compound & symmetry & system & method & remark & result & expt. \\
\hline
trigonal HfN$_3$TiZr & P3m1 & - & DFT (r2SCAN) & - & lattice parameter along the a axis 3.158 angstrom; c-axis length 15.39 angstrom; D$_{calc}$ 8.983 g/cm³; ⟨d$_{NN}$⟩ 2.215 angstrom; shortest N–neighbor distance in the first coordination shell 2.157 angstrom; first-shell N bond distance (max.) 2.307 angstrom & - \\
Si4Ge3Sn & Cm & - & PBE0 & - & calculated minimum vertical band gap 1.474 eV & - \\
cubic Br$_3$ClNa$_4$ & Pm$\bar{3}$m & (001)-plane biaxial strain: +1% & MACE-MPA-0 (machine-learned potential) & - & E(ε) − E(0) 0.713 meV per atom; average in-plane stress (tensile positive) 0.414 GPa & - \\
rhombohedral AgO$_2$Y & R$\bar{3}$m & - & MACE-MPA-0 (machine-learned potential) & - & volume per atom 14.9 A^3/atom & - \\
tetragonal HfO$_6$Pb$_2$Ti & P4mm & - & SevenNet-l3i5+D3(BJ) (machine-learned potential) & - & G$_{VRH}$ 53.23 GPa; aggregate Young's modulus Y (VRH) 139.8 GPa; elastic stiffness constant C$_{11}$ 254.7 GPa; elastic stiffness constant C$_{12}$ 95.42 GPa; elastic stiffness constant C$_{13}$ 85.80 GPa; elastic stiffness constant C$_{33}$ 138.6 GPa & - \\
cubic RbAu (rubidium auride) & Pm$\bar{3}$m & - & DFT (PBE) & - & volume per atom 36.9 A^3/atom & volume 34.41 Å³/atom (293 K, diffraction) \\
orthorhombic Ca$_2$Cl$_5$Hf$_2$Si & Immm & - & DFT (PBE) & doubtful: it includes the strain energy of another functional's geometry & formation energy from the elements -1.51 eV per atom & - \\
Mo3Re7 & P3m1 & at 10 GPa & DFT (PBEsol) & - & volume per atom 14.5 A^3/atom & - \\
WNbTe4 & - & sheet & DFT (r2SCAN) & - & electron work function 5.00 eV & - \\
Zr5AlSiC3 & R3m & - & DFT (PBEsol) & - & electronic density of states near the Fermi level (within about 0.2 eV) 0.326 states/eV per atom & - \\
monoclinic CoFe$_2$Ni & P2/m & - & DFT (PBE) & - & net magnetization 1.91 μ_B/atom & - \\
cuprostibite (dicopper antimonide) & - & uniaxial [110] strain of -0.5% & PET-OMAD-S (machine-learned potential) & - & E(ε) − E(0) 0.101 meV per atom; uniaxial stress σ (positive in tension) -0.421 GPa & - \\
trigonal CoFeNi & P3m1 & - & PET-OMat-S (machine-learned potential) & - & formation energy from the elements 0.02 eV per atom & - \\
monoclinic O$_{10}$Ta$_3$V & Pm & at p = 15 GPa & GLLB-SC & - & calculated bandgap 3.04 eV & - \\
C14 Os$_2$Y & - & (0001)-plane biaxial strain: -3% & PET-OMAD-S (machine-learned potential) & - & E(ε) − E(0) 30.62 meV per atom; average in-plane stress (tensile positive) -10.23 GPa & - \\
CsLuTi2O6 & Amm2 & - & hybrid DFT (HSE06) & - & calculated bandgap 3.97 eV & - \\
tetragonal C$_5$Hf$_3$W$_2$ & I$\bar{4}$m2 & - & DFT (r2SCAN) & - & formation energy from the elements -0.17 eV per atom & - \\
trigonal SnTe$_4$Ti & P3m1 & - & DFT (r2SCAN) & - & electronic density of states near the Fermi level (within about 0.2 eV) 0.413 states/eV per atom & - \\
tetragonal NiSe (nickel selenide) & P4$_2$/mmc & ε = +3% along [001], all other strain components zero & DFT (r2SCAN) & without LO-TO splitting & highest Γ-point phonon frequency 295 1/cm & - \\
tetragonal O$_6$SnSr$_2$Ti & P4/mmm & - & AM05 & - & calculated bandgap 1.90 eV & - \\
Ba2WO5 & Pnma & - & HSE06@PBE & - & calculated minimum vertical band gap 4.531 eV & band gap 3.9 eV (powder, UV-vis diffuse reflectance) \\
orthorhombic KO$_6$ScTi$_2$ & Amm2 & - & DFT (LDA) & - & calculated minimum vertical band gap 3.043 eV & - \\
Br$_2$CrGaS$_2$ & - & 2D form & DFT (r2SCAN) & - & maximum atom-resolved spin moment 2.991 Bohr magnetons & - \\
wurtzite zinc oxide & - & uniaxial [11$\bar{2}$0] strain of -1% & DFT (PBE) & without LO-TO splitting & highest Γ-point phonon frequency 513 1/cm & ZnO (P63mc): highest zone-centre phonon 552 cm⁻¹ (the silent B1 mode, at 10 K, by inelastic neutron scattering, on a single crystal) \\